According to PBEsol, trigonal AuCu2Ag [P3m1, no. 156] (ε_biax = -2.4% in the (10-10) plane) has a volume of 14 Å³/atom. As measured, unstrained AlNi (Pm-3m) has a volume of 11.96 Å³/atom (diffraction). According to PET-OMat-S (machine-learned potential), β-AlNi (ε_biax = +0.8% in the (111) plane) has a volume of 12 Å³/atom. Measurements on unstrained Na3OCl (Pm-3m) find a volume of 18.18 Å³/atom (diffraction). According to LDA, antiperovskite Na3OCl (ε_biax = +2% in the (001) plane) has a volume of 17 Å³/atom. According to LDA, trigonal AlAg2Co [P3m1, no. 156] has a volume of 14 Å³/atom.